SevenNet-0 (machine-learned potential) predicts that indium monoantimonide has an average volume per atom of 36.5 Å3/atom. Measurements on it find a volume of 33.98 Å³/atom (diffraction). r2SCAN meta-GGA gives ordered Si0.5Ge2.5N4 (Pm, No. 6) ((001) plane strained biaxially by +1.5%) an average volume per atom of 12.2 Å3/atom. DFT (PBE) gives TlSbO3 (R-3, No. 148) a B0 of 19 GPa. DFT (PBE) predicts that AuInSe2 (P3m1) has a density of states N(E) averaged over approximately EF ± 0.2 eV of 0.180 states/eV per atom, a G_Hill of 9.23 GPa, a VRH-averaged elastic modulus E of 25.24 GPa, an elastic modulus C11 of 77.20 GPa, an elastic modulus C12 of 57.12 GPa and an elastic modulus C13 of 11.67 GPa. DFT (PBEsol) gives TaVSe5 (I4mm, No. 107) (under 1 GPa) (remark: doubtful) a maximum local spin moment of 0.000 Bohr magnetons. EAM (force field) predicts that Ag3Au5 (I4/mmm, No. 139) ((110) plane strained biaxially by -1%) has a strain-induced change in total energy of 1.011 meV per atom and a half-trace of the in-plane stress tensor (compression negative) of -0.997 GPa. DFT (PBE) gives TiSnS2Se2 (Cm, No. 8) (-2.4% [100] uniaxial strain) an average volume per atom of 24.0 Å3/atom. SCAN predicts that RbCuF3 (Pm-3m) has a density of states N(E) averaged over approximately EF ± 0.4 eV of 0.353 states/eV per atom.